In the lab, O4SiZr (I41/amd) shows a volume of 10.97 Å³/atom (diffraction). O<sub>4</sub>SiZr [F-43m, cubic] was studied in GGA-PBE, where its mean atomic volume equals 24 Å^3/atom.
Within rigid-ion Morse (force field), barium calcium titanium oxide (BaCa<sub>2</sub>Ti<sub>3</sub>O<sub>9</sub>) [Cmmm, orthorhombic] (ε<sub>biax</sub> = +0.5% in the (100) plane) is found to have a mean atomic volume of 12 Å^3/atom.
WMoN2 [P3m1] was studied in GGA-PBE, where its mean atomic volume equals 12 Å^3/atom.
Ba<sub>2</sub>ISb [P4/mmm, tetragonal] was studied in revPBE+D3(BJ), where its mean atomic volume equals 44 Å^3/atom.
Within PET-OMat-S (machine-learned potential), zirconium ruthenium nitride (ZrRuN<sub>2</sub>) [P-3m1, trigonal] is found to have a mean atomic volume of 11 Å^3/atom.
Sr2BiNbO6 [P4/mmm] was studied in MACE-MPA-0 (machine-learned potential), where its mean atomic volume equals 16 Å^3/atom.
CoNi3Cu2Sn6 [P-3m1] was studied in SevenNet-l3i5 (machine-learned potential), where its mean atomic volume equals 18 Å^3/atom.
SnSiO4 [P2] (-4.5% uniaxial strain along [010]) was studied in rigid-ion Morse (force field), where its mean atomic volume equals 14 Å^3/atom.
When O2Si (P41212) is measured, the volume is 14.11 Å³/atom (10 K, diffraction). Within rigid-ion Morse (force field), alpha-cristobalite O<sub>2</sub>Si is found to have a mean atomic volume of 13 Å^3/atom.
FeCoPt2 [Fm-3m] was studied in MACE-MPA-0 (machine-learned potential) (remark: not the ground state), where its mean atomic volume equals 14 Å^3/atom.
Experimentally, unstrained PtSe2 (P-3m1) has a volume of 20.18 Å³/atom (diffraction). Within PBE+D3(BJ), 1T-PtSe<sub>2</sub> (ε<sub>biax</sub> = +1.5% in the (0001) plane) is found to have a mean atomic volume of 20 Å^3/atom.
In experiments on O3SnSr (Pnma), the volume is 13.07 Å³/atom (diffraction). Within PET-OMat-S (machine-learned potential), cubic O<sub>3</sub>SnSr is found to have a mean atomic volume of 14 Å^3/atom.